Within DFT (r2SCAN), CaMnRhP2 [I-4m2] is found to have a cell length a of 3.954 angstrom and a c lattice constant of 9.865 angstrom.

the Sc5Ni4Zn(110) surface [P4/mmm] (8.9 Å film) was studied in EV93, where its density of electronic states g(E) within roughly 0.2 eV on either side of the Fermi level equals 0.775 states/eV per atom.

Within DFT (PBEsol), a germanium-for-phosphorus substitution in rock-salt indium phosphide [Fm-3m] (1 in 16) is found to have a substitution energy E_sub of 0.5 eV.

A silver-for-copper substitution in Mg3Y2Cu [R-3m] (1 in 4) was studied in hybrid DFT (HSE06), where its density of electronic states g(E) within roughly 0.4 eV on either side of the Fermi level equals 0.666 states/eV per atom.

Within MACE-MPA-0 (machine-learned potential), an antimony-for-tungsten substitution in W2MoReS8 [Imm2] (1 in 4) (remark: doubtful: it includes the strain energy of another functional's geometry) is found to have a substitution energy E_sub of 5.3 eV.

Within optB86b-vdW, a tellurium-for-bismuth substitution (site 3 of 3) in Y4SbBi3 [P2/c] (16.7% Te) is found to have a density of electronic states g(E) within roughly 0.4 eV on either side of the Fermi level of 0.231 states/eV per atom.

Within DFT (LDA), an isolated sheet of TlAsS2 [P-1] (2 layers) is found to have an effective mass of electrons of 0.35 mₑ.

Within DFT (r2SCAN), a bismuth-for-tin substitution in CdSnPSb [P1] (1 in 10) is found to have a cell length a of 6.275 angstrom, a unit-cell edge length b of 6.271 angstrom, a c lattice constant of 7.518 angstrom, an average nearest-neighbor distance at the 4-coordinate dopant site of 2.840 angstrom and a lattice volume change on a per-atom basis of 1.185 %.

Cs2Sr2STe2 [C2/m] was studied in PET-MAD-S 1.6 (machine-learned potential), where its average volume per atom equals 46 A^3/atom.

the ordered Mg0.4Cd0.6Se0.6Te0.4(11-20) surface [R3m] (6.6 Å film) was studied in DFT (r2SCAN), where its E_surf equals 0.4 J m⁻².

Within DFT (r2SCAN), the (010) surface of Sr2AgGa [Amm2] (4.5 Å film) is found to have a mean nearest-neighbour (NN) spacing of 2.881 angstrom, a film thickness measured between the outermost atomic centers of 3.092 angstrom and a shortest nearest-neighbor distance of 2.589 angstrom.

Within hybrid DFT (HSE06), a neutral scandium vacancy (site 1 of 3) in MgSc6HfN8 [C2/m] (48-atom cell, from the pure elements) (remark: doubtful: it includes the strain energy of another functional's geometry) is found to have a formation energy of 11.3 eV.

The (110) surface of WPd2Ag [P4/mmm] (7.9 Å film) was studied in EAM (force field), where its E_surf equals 1.6 J m⁻².

the Ti2PtAgAl2(11-20) surface [P-6m2] (4.4 Å film) was studied in hybrid DFT (HSE06), where its density of electronic states g(E) within roughly 0.2 eV on either side of the Fermi level equals 0.911 states/eV per atom.

A germanium-for-arsenic substitution in ordered K2CuAs0.5Sb0.5 [Amm2] (1 in 4) was studied in DFT (PBEsol) (remark: doubtful: the moment doesn't fit the electron count, so bands are partly filled on this k-mesh), where its total spin moment ms of the cell equals 0.778 Bohr magnetons and its maximum local spin moment equals 0.122 Bohr magnetons.

Within DFT (r2SCAN), Mn2Ru5RhGa4 [Cm] (remark: not the ground state) is found to have a calculated density of 10.27 g cm⁻³, a mean nearest-neighbour (NN) spacing of 2.563 angstrom, a cell length a of 8.469 angstrom, a unit-cell edge length b of 6.019 angstrom, a c lattice constant of 6.671 angstrom and a lattice parameter β (conventional cell) of 108.5 °.

A scandium-for-calcium substitution in SrCa2Mg9 [R-3m] (1 in 8) was studied in hybrid DFT (HSE06), where its density of electronic states g(E) within roughly 0.4 eV on either side of the Fermi level equals 0.515 states/eV per atom.

Within DFT (PBEsol), Co7Pt3 [C2/m] (remark: without LO-TO splitting) is found to have a highest phonon wavenumber at q = 0 (without LO–TO splitting) of 254 cm^-1.

Within DFT (PBEsol), the Cr5Al(100) surface [Cmmm] (8.2 Å film) (remark: doubtful) is found to have a density of electronic states g(E) within roughly 0.2 eV on either side of the Fermi level of 0.879 states/eV per atom, a spin polarization ratio near the Fermi energy of 1.66 % and a maximum local spin moment of 1.736 Bohr magnetons.

L12 TiCo3 [Pm-3m] was studied in DFT (r2SCAN) (remark: doubtful), where its average volume per atom equals 12 A^3/atom. In the lab, TiCo3 (Pm-3m) shows a volume of 11.38 Å³/atom (diffraction).

La3Fe2N3P2 [I4/mmm] was studied in hybrid DFT (HSE06), where its density of electronic states g(E) within roughly 0.2 eV on either side of the Fermi level equals 0.240 states/eV per atom.

ordered Ga0.5Al0.5Sb [I-42d] was studied in hybrid DFT (HSE06), where its calculated lowest direct band-gap energy E_dir equals 1.493 eV.

Ir8SeO15 [R3] was studied in DFT (PBEsol), where its density of electronic states g(E) within roughly 0.4 eV on either side of the Fermi level equals 0.561 states/eV per atom.

Within PET-MAD-S 1.6 (machine-learned potential), the RaPbTeO6(11-20) surface [P312] (5.5 Å film) is found to have an E_surf of 1.0 J m⁻².

The (010) surface of Sc3NiZn2 [Cmmm] (13.7 Å film) was studied in DFT (LDA), where its vacuum work function equals 4.0 eV.

A neutral silver vacancy (next to 11 Ag and 1 Cr) in CrAg8 [I4/mmm] (27-atom cell) was studied in DFT (PBEsol), where its density of electronic states g(E) within roughly 0.4 eV on either side of the Fermi level equals 0.328 states/eV per atom, its total spin moment ms of the cell equals 13.31 Bohr magnetons and its maximum local spin moment equals 3.914 Bohr magnetons.

Zn substituting for Pd (site 4 of 5) in MnPd14Cu [P4/mmm] (1 in 28) was studied in N12 (remark: doubtful: it includes the strain energy of another functional's geometry), where its substitution energy E_sub equals -1.2 eV.

Within DFT (PBEsol), Ti3CoIr2Rh3Al3 [Imm2] is found to have a longitudinal wave velocity of the polycrystalline aggregate of 6.063 km s⁻¹, a transverse sound velocity vt of the polycrystalline aggregate of 3.258 km s⁻¹ and a θD^el of 453.3 K.

Within DFT (r2SCAN), RbLiTe [P4/nmm] is found to have a C44 of 8.20 GPa, a Poisson's ratio (Voigt–Reuss–Hill average) of 0.259, a longitudinal wave velocity of the polycrystalline aggregate of 3.023 km s⁻¹, a transverse sound velocity vt of the polycrystalline aggregate of 1.723 km s⁻¹ and a θD^el of 178.5 K.

AgBi3Te4 [I4/mmm] was studied in HISS, where its average volume per atom equals 31 A^3/atom.

Within HSEsol, the Y4ZnAl3(110) surface [P4/mmm] (7.5 Å film) (remark: doubtful: it includes the strain energy of another functional's geometry) is found to have an E_surf of 1.3 J m⁻².

A slab cut parallel to the (001) plane of LaRuIn4 (about 15 Å thick (on the ordered crystal's own axes), with Ga for the outermost In) was studied in DFT (PBEsol), where its mean nearest-neighbour (NN) spacing equals 2.786 angstrom, its thickness between the outermost atoms equals 12.56 angstrom and its minimum distance d_min from a substitution site to any atom in the rest of the slab equals 2.709 angstrom.